1. Pt2Mo-type Ni<sub>2</sub>V (Immm), (001)-plane biaxial strain: -2.4%: hybrid DFT (HSE06) density of states within about 0.2 eV of the Fermi level 0.535 states/eV per atom, mean Fermi velocity 5.474 10⁵ m/s, energy relative to the unstrained cell 17.76 meV/atom, mean in-plane stress, positive in tension -11.27 GPa
2. Hf<sub>4</sub>CO<sub>3</sub> (P4/mmm): DFT (PBEsol) density of states within about 0.2 eV of the Fermi level 0.406 states/eV per atom
3. inverse Heusler CoFe<sub>2</sub>Si (F-43m), +1.5% (001) biaxial strain, out-of-plane dimension fixed: DFT (LDA) density of states within about 0.2 eV of the Fermi level 0.567 states/eV per atom, mean Fermi velocity 3.199 10⁵ m/s, spin polarisation near the Fermi level 10.27 %, largest spin moment on one atom 2.489 μB, energy relative to the unstrained cell 7.616 meV/atom, mean in-plane stress, positive in tension 7.837 GPa
4. RhLaAs (I4<sub>1</sub>md), (001)-plane biaxial strain: -0.75%: rVV10 density of states within about 0.2 eV of the Fermi level 0.568 states/eV per atom
5. RuTa (P4/nmm), keeping the VRu lattice: DFT (r2SCAN) density of states within about 0.2 eV of the Fermi level 0.562 states/eV per atom, mean Fermi velocity 5.020 10⁵ m/s, Drude plasma energy (mean over directions) 6.000 eV, Drude plasma energy (in the basal plane) 6.445 eV, Drude plasma energy (along c) 4.993 eV, resistivity times mean free path, ρλ (mean over directions) 8.562 10⁻¹⁶ Ω m²
6. ZnPdRhCd (F-43m): optB88-vdW density of states within about 0.2 eV of the Fermi level 0.231 states/eV per atom, mean Fermi velocity 7.800 10⁵ m/s
7. HfGeTe (P4/nmm): AM05 density of states within about 0.2 eV of the Fermi level 0.196 states/eV per atom
8. SnGe3C2 (P3m1), at 7.5 GPa: WC density of states within about 0.2 eV of the Fermi level 0.162 states/eV per atom
9. Ti<sub>4</sub>SiC<sub>2</sub>As (P-6m2): DFT (PBEsol) density of states within about 0.2 eV of the Fermi level 0.450 states/eV per atom, shear modulus (Hill average) 98.24 GPa, Young's modulus (Hill average) 249.0 GPa, elastic constant C11 261.9 GPa, elastic constant C12 121.6 GPa, elastic constant C13 135.8 GPa
10. rutile VO<sub>2</sub>, uniaxial [110] strain of -1%: BEEF-vdW density of states within about 0.2 eV of the Fermi level 0.538 states/eV per atom, spin polarisation near the Fermi level 99.67 %, largest spin moment on one atom 1.083 μB, energy relative to the unstrained cell 1.489 meV/atom, uniaxial stress, positive in tension -4.356 GPa
11. SnIn (P4/mmm), uniaxial [100] strain of +1%: hybrid DFT (HSE06) density of states within about 0.2 eV of the Fermi level 0.439 states/eV per atom, mean Fermi velocity 12.16 10⁵ m/s
12. Pt<sub>3</sub>Hf<sub>5</sub> (P-4m2): LDA (VWN) density of states within about 0.2 eV of the Fermi level 0.726 states/eV per atom
13. Pd, (111)-plane biaxial strain: -1.5%: TPSS density of states within about 0.2 eV of the Fermi level 2.128 states/eV per atom, mean Fermi velocity 3.000 10⁵ m/s, Drude plasma energy (mean over directions) 7.499 eV, Drude plasma energy (in the basal plane) 7.723 eV, Drude plasma energy (along c) 7.030 eV, resistivity times mean free path, ρλ (mean over directions) 4.198 10⁻¹⁶ Ω m²; vs experimental value: unstrained Pd (Fm-3m): plasma energy 5.46 eV (Drude fit by eye to infrared optical constants), plasma energy 6.5 eV (crystalline, Drude fit), plasma energy 5.5 eV
14. TiVSiC<sub>3</sub> (P3m1), under 6 GPa pressure: DFT (PBEsol) density of states within about 0.2 eV of the Fermi level 0.420 states/eV per atom
15. Ni<sub>4</sub>Mo (R-3m): hybrid DFT (HSE06) (remark: doubtful: the cell isn't fully relaxed) density of states within about 0.2 eV of the Fermi level 0.528 states/eV per atom, spin polarisation near the Fermi level -23.55 %, largest spin moment on one atom 0.982 μB
16. V<sub>4</sub>WSc (F-43m): HSE12 (remark: doubtful: the average over energy may be far from the value at the Fermi level itself, and can even change the other way) density of states within about 0.2 eV of the Fermi level 1.310 states/eV per atom